When the (110) surface of MnSO4 (Cmcm) (ending in O over S and 2 O, from the bulk band edges) is calculated with HSE06 hybrid DFT, the CBM depth below vacuum is 4.1 eV.
We ran r2SCAN+rVV10 on the (001) surface of Ba5Se4S (Immm) (ending in half a plane of BaSe over BaSe and BaS, from the bulk band edges) and found that its CBM depth below vacuum is 2.3 eV.
When the (11-20) ZnAlAsSe surface (R3m) (outermost layer ZnAlAsSe, subsurface ZnAlAsSe, from the bulk band edges) is calculated with r2SCAN meta-GGA, the CBM depth below vacuum is 3.7 eV.
We ran HSE06 hybrid DFT on the (010) surface of beta-SnSe (Cmcm) (ending in Sn over Se, from the bulk band edges) and found that its CBM depth below vacuum is 3.9 eV. In experiments on SnSe (orthorhombic (GeS-type, Pnma)), the electron affinity is 4.03 eV ((100) face, photoemission plus optical absorption).
When the (010) MnP4 surface (Cc) (outermost layer 2 P, subsurface P, from the bulk band edges) is calculated with r2SCAN meta-GGA, the CBM depth below vacuum is 4.3 eV.
When the (010) CaMgSiO4 olivine surface (outermost layer half a layer of Mg, subsurface O, from the bulk band edges) is calculated with HSE06 hybrid DFT, the CBM depth below vacuum is 0.0 eV.
When the (001) MgIn2SnAs4 surface (I-42m) (outermost layer half a layer of In, subsurface 2 As, from the bulk band edges) is calculated with r2SCAN+rVV10, the CBM depth below vacuum is 4.3 eV.
We ran HSE06 hybrid DFT on the (112) MgBeSn2P4 surface (I-4) (outermost layer 2 P (out of 3 P), subsurface MgBeSn2, from the bulk band edges) and found that its CBM depth below vacuum is 4.1 eV.
When the (11-3) ZnBeSe2 surface (Cm) (outermost layer Se, subsurface ZnBeSe, from the bulk band edges) is calculated with r2SCAN meta-GGA, the CBM depth below vacuum is 3.0 eV.
We ran r2SCAN+U on the (001) Ba2CoF6 surface (I4/mmm) (outermost layer F, subsurface Ba, from the bulk band edges) and found that its CBM depth below vacuum is 1.7 eV.
We ran r2SCAN+U on the (101) surface of SrCrF4 (I4/mcm) (ending in F over Sr, from the bulk band edges) and found that its CBM depth below vacuum is 0.6 eV.
We ran HSE06 hybrid DFT on the (010) NaCaAsO4 surface (Pnma) (outermost layer half a layer of Na, subsurface O, from the bulk band edges) and found that its CBM depth below vacuum is 1.6 eV.
We ran r2SCAN+rVV10 on the (0001) GaGeAsS surface (P3m1) (outermost layer S, subsurface Ga, from the bulk band edges) and found that its CBM depth below vacuum is 3.9 eV.
We ran HSE06 hybrid DFT on the (010) BeSnAsP surface (Cc) (outermost layer As, subsurface Sn, from the bulk band edges) and found that its CBM depth below vacuum is 3.9 eV.
We ran r2SCAN+rVV10 on the (01-120) surface of Cd4ZnTe5 (R3m) (ending in Cd4ZnTe5 over Cd4ZnTe5, from the bulk band edges) and found that its CBM depth below vacuum is 4.2 eV.
We ran HSE06 hybrid DFT on the (20-1) Ca2CrVO7 surface (Cm) (outermost layer 2 O, subsurface O, from the bulk band edges) and found that its CBM depth below vacuum is 4.6 eV.